Benchmark for Ce5Sn3 (I4/mcm)

Volume. Calculations give 30.65 Å³/atom with r2SCAN+rVV10 and 31.27 Å³/atom with DFT (r2SCAN). Experiment gives 30.68 Å³/atom (diffraction) and 30.59 Å³/atom (diffraction).